Computed values

| Formula | Symmetry | System | Method | Remark | Result | expt. |
|---|---|---|---|---|---|---|
| NpCo2Si2 | I4/mmm | - | DFT (LDA) | - | theoretical band gap E_g 0.0 eV | - |
| tetragonal YCrRh6 | P4/mmm, No. 123 | - | DFT-r2SCAN | - | average volume per atom 15 Å³ per atom | - |
| ZrTaNb6 | Amm2 | - | DFT-HSE06 | - | electronic density of states near the Fermi level (within about 0.2 eV) 1.103 states/eV per atom | - |
| monoclinic Sc2CrMnCSi2 | Cm, No. 8 | Cm order with 33% unlike pairs | AM05 | doubtful: it includes the strain energy of another functional's geometry | configurational energy relative to the ordered Cm structure containing 100% unlike pairs -9.884 meV/atom | - |
| Na2BePbP2 | P3m1 | -3% biaxial strain in the (0001) plane | DFT (LDA) | - | theoretical band gap E_g 0.0 eV | - |
| orthorhombic Na2PdS2 | Cmc21, No. 36 | - | PET-OMat-S (machine-learned potential) | - | lowest zone-center optical phonon frequency (negative if imaginary) 31.65 cm⁻¹ | - |
| alpha-Mn2O3 | Ia-3, No. 206 | - | MACE-MPA-0 (machine-learned potential) | - | second-order elastic constant C11 182.8 GPa; second-order elastic constant C12 120.5 GPa; second-order elastic constant C44 -262.1 GPa | - |
| MnSeTe | P3m1 | - | DFT-HSE06 | - | total magnetic moment per atom 1.0 μB per atom | - |
| cubic BaTiS3 | Pm-3m, No. 221 | - | DFT-r2SCAN | - | average volume per atom 22 Å³ per atom | BaTiS3 (P63/mmc): volume 22.92 Å³/atom (diffraction) |
| orthorhombic PbZrO3 | Pbam, No. 55 | +3% biaxial strain in the (001) plane | rev-vdW-DF2 | - | electron band mass 0.37 mₑ | - |
| rhombohedral Pb3Cd2Se5 | R-3m, No. 166 | +2% uniaxial strain along [11-20] | SevenNet-0 (machine-learned potential) | - | strain energy per atom 1.315 meV/atom; uniaxial normal stress (compression negative) 0.767 GPa | - |
| monoclinic K4ThO4 | C2/m, No. 12 | - | DFT-r2SCAN | - | formation energy -2.2 eV per atom | - |